{"compound": "LaOSbZn", "space_group": "P4/nmm, #129", "method": "PBE", "length of lattice vector a [Å]": 4.248, "length of lattice vector c [Å]": 9.639, "experiment": "a = 4.227, c = 9.538 Å (ZrCuSiAs type, tetragonal, 300 K, X-ray diffraction)"}
{"compound": "δ-Al₃Ni₂(0001)", "space_group": "P-3m1, #164", "system": "4.9 Å film", "method": "PBEsol", "surface energy [J m-2]": 1.81}
{"compound": "FeNi₂Pt(1 1 0)", "space_group": "Pmmm, #47", "system": "4.2 Å film", "method": "LDA", "electronic density of states near the Fermi level (within about 0.2 eV) [states/eV per atom]": 1.186, "spin polarisation near the Fermi level [%]": -56.14, "max. atomic spin moment ms [μ_B]": 2.893}
{"compound": "Ga₂InN₁₂Sc₈Y", "space_group": "C2/m, #12", "method": "PBEsol", "hole effective mass mh* harmonically averaged over directions [m_e]": 0.377, "maximum zone-centre phonon frequency ω_max of the modelled cell [cm^-1]": 672.1}
{"compound": "L10 CuNi", "method": "CHGNet 0.3.0 (machine-learned potential)", "atomic volume [A^3/atom]": 11.2}
{"compound": "AlBGaInP₄", "space_group": "Pm, #6", "method": "r2SCAN", "enthalpy of formation [eV per atom]": -0.32}
{"compound": "NRuTa(1 0 0)", "space_group": "P4/nmm, #129", "system": "6.0 Å film", "method": "PBEsol", "remark": "doubtful: it includes the strain energy of another functional's geometry", "surface energy [J m-2]": 3.11}
{"compound": "HfO₄W", "space_group": "Cmmm, #65", "system": "Ta_W, 1 in 4", "method": "r2SCAN", "electronic density of states near the Fermi level (within about 0.4 eV) [states/eV per atom]": 0.487}
{"compound": "C₂Hf₃N₂Zr", "space_group": "Pmm2, #25", "system": "V_Hf× (site 2 of 3), 32-atom cell, from the pure elements", "method": "r2SCAN", "E_form [eV]": 4.90}
{"compound": "Nb2O5", "space_group": "P2/m", "method": "PBEsol", "atomic volume [A^3/atom]": 13.7, "experiment": "Nb2O5 (C2/c): volume 11.91 Å³/atom (diffraction)"}
{"compound": "orthorhombic ZnSb", "space_group": "Pbca", "system": "(010) surface, 3.8 Å film", "method": "PBE", "electron affinity (EA) [eV]": 3.64}
{"compound": "wurtzite OZn(10-10)", "space_group": "P6₃mc, #186", "system": "5.6 Å film", "method": "PBEsol", "surface energy [J m-2]": 0.92}
{"compound": "Te₂W", "system": "Sb_Te in a sheet, under +1% of biaxial strain in its plane, 7.14% Sb", "method": "PBEsol", "thickness t measured between outermost atomic centres [Å]": 3.813, "mean distance between the dopant and its 3 nearest neighbours [Å]": 2.765, "ΔA_atom/A_atom [%]": 0.000}
{"compound": "bcc Mo(1 1 0)", "system": "15.7 Å film", "method": "PBEsol", "workfunction [eV]": 4.64, "experiment": "work function 4.95 eV ((110) face)"}
{"compound": "La₂O₆ScTi", "space_group": "I4/m, #87", "method": "PBEsol", "remark": "doubtful", "atomic volume [A^3/atom]": 12.4}
{"compound": "TaSi4C5", "space_group": "P3m1", "system": "neutral C vacancy (site 1 of 5), 40-atom cell, from the pure elements", "method": "PET-MAD-S 1.6 (machine-learned potential)", "E_form [eV]": 1.19}